Simulation summary

We ran PBE+D3(BJ) on GeF2 (Pnma) (-1.5% biaxial strain in the (010) plane) and found that its average volume per atom is 16.0 Å^3/atom. Experimentally, unstrained GeF2 (P212121) has a volume of 16.73 Å³/atom (diffraction).
We ran PBEsol on a sheet of VSnSe3S (biaxial in-plane strain ε = -0.8%) and found that its mean density of states in a window of roughly ±0.2 eV centred on EF is 0.409 states/eV per atom, its spin polarization near the Fermi level is 29.33 %, its max. atomic spin moment ms is 0.519 μ_B, its ΔE vs. the undeformed cell is 1.096 meV/atom and its avg. in-plane σ2D (tension > 0) is -0.577 N/m.
When tetragonal NiSe (nickel selenide) (P4_2/mmc) (uniaxially strained by +3% along [001]) is calculated with LDA+SOC, the theoretical bandgap energy is 0.00 eV.
When orthorhombic DyNiSn4 (Cmmm) is calculated with PBE, the average volume per atom is 23.6 Å^3/atom.
When monoclinic CuScW2O8 (P2) is calculated with PBEsol, the average Sc-site bond length (6 nearest neighbors) is 2.097 Å.
We ran optB88-vdW on rhombohedral RuMn3Te8 (R-3) and found that its total magnetic moment per atom is 0.27 μB per atom.
When chromium vanadate-III (uniaxially strained by -0.5% along [001]) is calculated with PBE, the max. atomic spin moment ms is 2.300 μ_B, the ΔE vs. the undeformed cell is 0.161 meV/atom and the uniaxial stress σ (positive in tension) is -0.709 GPa. As measured, unstrained CrVO4 (CrVO4 type, Cmcm) has an ordered moment of 2.1 μB (for Cr, neutron diffraction).
When trigonal NiCo2Si6 (P-3m1) is calculated with r2SCAN (remark: doubtful: it includes the strain energy of another functional's geometry), the formation energy per atom is -0.42 eV atom⁻¹.
We ran PBE on tetragonal NdFe2Sb2 (I4/mmm) and found that its crystal density is 7.662 g/cm^3, its mean nearest-neighbour distance is 2.766 Å, its lattice constant a is 3.807 Å, its c-axis lattice parameter is 14.94 Å and its average Nd-site bond length (8 nearest neighbors) is 3.305 Å.
We ran rVV10 on Sn4S2TeSe (Pm) and found that its lattice constant a is 4.697 Å, its b is 4.213 Å, its c-axis lattice parameter is 11.77 Å, its crystal density is 5.316 g/cm^3, its mean nearest-neighbour distance is 2.737 Å and its β (conventional cell) is 90.40 deg.
When monoclinic SnGe5N8 (Pm) is calculated with LAK, the theoretical bandgap energy is 2.43 eV.
We ran revPBE+D3 on trigonal Se (P3221) (-2.25% uniaxial strain along [11-20], other dimensions held) and found that its me* is 0.11 m_e.